orthorhombic InTeI in No. 36 by rev-vdW-DF2 => volume 38.2 Å³ per atom; vs expt.: InTeI (P21/c): volume 38.96 Å³/atom (diffraction)
Sr4N2IF in R-3m by r²SCAN, of the electrons alone, at long wavelengths => refractive index 2.173, birefringence 0.080